ordered Sc₀.₄Ga₀.₄Al₀.₂N [R3m] by rev-vdW-DF2 => calculated smallest direct gap 1.347 eV
HfSiO₄ [Cmmm], at 3 GPa by PBE0@PBE => calculated smallest direct gap 4.523 eV
GaInO₃ [Cm], +2% uniaxial strain along [010] by PBEsol => calculated smallest direct gap 1.263 eV [experimental value: unstrained GaInO3 (β-Ga2O3 type, C2/m): band gap 3.3 eV (approximate)]
SnSeS [P1], +1% biaxial strain in the (001) plane by GW (G0W0 from PBE) => calculated smallest direct gap 1.440 eV
rocksalt NaH, -0.75% biaxial strain in the (001) plane by HSE06@PBE => calculated smallest direct gap 5.839 eV
TiGeO4 [P-421m], -1.5% biaxial strain in the (001) plane by PBE0 => calculated smallest direct gap 3.954 eV
AlInO₃ [R32], on the lattice of InGaO3 by WC => calculated smallest direct gap 2.028 eV
BAlN₂ [P4̄m2] by GW (G0W0 from PBE) => calculated smallest direct gap 4.507 eV
ordered Ga₀.₅Al₁.₅O₃ [R3], +1% uniaxial strain along [0001] by RPBE+D3 => calculated smallest direct gap 4.929 eV [experimental value: Ga0.5Al1.5O3 (alloy, R-3c): band gap 7.88 eV (film, XPS energy-loss onset)]
ordered BaZr₀.₅Ti₀.₅O₃ [P4/mmm], -1.2% uniaxial strain along [100] by LDA => calculated smallest direct gap 2.271 eV
Ag₂MgGeTe₄ [I4̄], -1.6% biaxial strain in the (001) plane by HSE06@PBE (remark: doubtful: the step to a band edge, which was taken from another method's bands, may not hold here) => calculated smallest direct gap 0.998 eV
MgKCO₃F [P6̄m2] by r²SCAN => calculated smallest direct gap 4.434 eV
NaSbO₃ [Cmcm] by HSE03 => calculated smallest direct gap 2.268 eV [experimental value: NaSbO3 (ilmenite, R-3): band gap 3.6 eV]
ordered InGa₀.₅Al₀.₅O₃ [P6̄m2] by HSE06 => calculated smallest direct gap 3.535 eV
K3NaTe2O6 [P-3], -3.6% biaxial strain in the (0001) plane, other dimensions held by PBEsol => calculated smallest direct gap 3.766 eV
GeC₇ [P4̄3m], +0.5% biaxial strain in the (001) plane by PBEsol => calculated smallest direct gap 2.244 eV
BiCuK₂Cl₆ [Fm3̄m] by HSE06 => calculated smallest direct gap 3.075 eV
Sr2ZrTiO6 [I4/m], +0.5% uniaxial strain along [001] by AM05 => calculated smallest direct gap 2.688 eV
SnCdSiGeO₇ [P1], -2.4% uniaxial strain along [010] by PBEsol => calculated smallest direct gap 2.501 eV
ordered In₀.₂Ga₀.₄Al₀.₄P [Imm2], -2.4% biaxial strain in the (010) plane by HSE06 => calculated smallest direct gap 1.834 eV
wurtzite ZnS, started as wurtzite by PBE => calculated smallest direct gap 2.077 eV [experimental value: band gap 3.91 eV (2H, 2 K, gap at Gamma)]
BiSbS₃ [C2] by PBE+D3(BJ) (remark: doubtful: it relaxed to a cell whose proportions differ from the given one's by over 8%) => calculated smallest direct gap 1.172 eV
ordered Sn₀.₀₆₂₅Ge₀.₀₆₂₅Si₀.₈₇₅ [Amm2] by HSE06@PBE => calculated smallest direct gap 1.209 eV
LaYAl2O6 [P4/mmm], at 5 GPa by PBE => calculated smallest direct gap 3.545 eV
ordered GaSb₀.₇₅P₀.₂₅ [P4̄3m] by r²SCAN => calculated smallest direct gap 0.510 eV
cubic perovskite TaKO₃, +2.4% biaxial strain in the (111) plane, other dimensions held by PBE0 => calculated smallest direct gap 4.649 eV [experimental value: unstrained TaKO3 (Pm-3m): smallest direct gap 4.15 eV (295 K, spectroscopic ellipsometry)]
hexagonal CdSe by GW (G0W0 from PBE) => calculated smallest direct gap 1.165 eV [experimental value: band gap 1.7 eV (hexagonal)]
cubic SrF2 [Fm-3m], -0.5% biaxial strain in the (110) plane by GW (G0W0 from PBE) => calculated smallest direct gap 10.34 eV
ZnCd₂STe₂ [Imm2], +2% biaxial strain in the (001) plane by PBEsol => calculated smallest direct gap 0.723 eV
ordered GaP₀.₅Sb₀.₅ [P4̄m2] by PBEsol+D3(BJ) => calculated smallest direct gap 0.229 eV
LaBiAl2O6 [I-42m], +3.6% biaxial strain in the (001) plane by r²SCAN => calculated smallest direct gap 2.920 eV
SnK₄O₄ [P1̄], -1.5% biaxial strain in the (001) plane by HSE06@PBE => calculated smallest direct gap 4.198 eV